Calculated properties

Calculations on SrPd2As2 (space group I4/mmm) with GGA-PBEsol yield a volume per atom of 19.5 Å³ per atom.

Calculations on BiGeSbTe4 (space group R3m, No. 160) with rev-vdW-DF2 yield a volume per atom of 31.9 Å³ per atom.

Calculations on Ge6Si5Ta (space group Pmm2, No. 25) with GGA-PBEsol yield a volume per atom of 21.9 Å³ per atom.

With GGA-PBEsol, we obtain for AgCuAl2 (space group P-6m2) (-1% biaxial strain in the (0001) plane) a volume per atom of 14.5 Å³ per atom.

With Tersoff (force field), we obtain for Ge5Si11 (space group Pm, No. 6) (-1% biaxial strain in the (001) plane) a volume per atom of 20.5 Å³ per atom.

Calculations on CoNiGeSi (space group Pmn21) (-1.2% uniaxial strain along [010]) with GGA-PBE yield a volume per atom of 12.8 Å³ per atom.

Calculations on BaSrZr2O6 (space group Cmmm) with GGA-PBEsol yield a volume per atom of 14.3 Å³ per atom.

With WC, we obtain for Al2Li (space group Fm-3m, No. 225) a volume per atom of 18.1 Å³ per atom.

Calculations on AlSb (space group I-4m2, No. 119) with PET-OMAD-S (machine-learned potential) yield a volume per atom of 22.6 Å³ per atom. When AlSb (F-43m) is measured, the volume is 28.86 Å³/atom (diffraction).

Calculations on TaNbSe3 (space group P21/m) with GGA-PBE yield a volume per atom of 20.5 Å³ per atom.

With GGA-PBE, we obtain for FePd3 (space group P4/mmm, No. 123) (remark: not the ground state) a volume per atom of 14.7 Å³ per atom.

Calculations on MoW (space group Cmmm, No. 65) (-2% biaxial strain in the (001) plane) with EAM (force field) yield a volume per atom of 15.4 Å³ per atom.

Calculations on Ba2O6TiZr (space group P4/mmm, No. 123) (at 8 GPa) with PBE+U yield a volume per atom of 13.5 Å³ per atom.

Calculations on LaAu3SiAl (space group P2/m) (-4.5% uniaxial strain along [100]) with PET-MAD-S 1.6 (machine-learned potential) yield a volume per atom of 19.2 Å³ per atom.

Calculations on D022 VNi3 (space group I4/mmm) (+0.5% uniaxial strain along [001]) with GGA-PBEsol yield a volume per atom of 10.8 Å³ per atom. Experiment gives unstrained VNi3 (I4/mmm) a volume of 11.31 Å³/atom (diffraction).

Calculations on AlBiO3 (space group R3m, No. 160) (-2.4% biaxial strain in the (0001) plane) with MACE-MPA-0 (machine-learned potential) yield a volume per atom of 11.3 Å³ per atom.